Computed values

Calculations on LiNbO3-type zinc metastannate in R3c, No. 161 (wavelength: 800) with crystal optics for second-harmonic generation (r2SCAN's bands, shifted to HSE06's gap) yield an optical birefringence at 800 nm of 0.035 and a shortest phase-matched second-harmonic wavelength of 600 nm.
With DFT-r2SCAN, we obtain for barium squarate (BaC4O4) in I41/a, No. 88 a high-frequency dielectric constant ε_∞ (r2SCAN) of 3.20.
Calculations on PbTeO3 in R3c with DFT-r2SCAN yield a V/N of 17.9 Å3/atom. In the lab, PbTeO3 (C2/c) shows a volume of 17.79 Å³/atom (diffraction).
Calculations on Li3ScF6 (lithium scandium fluoride) in P321, No. 150 with DFT-r2SCAN yield an E_form of -3.58 eV atom⁻¹.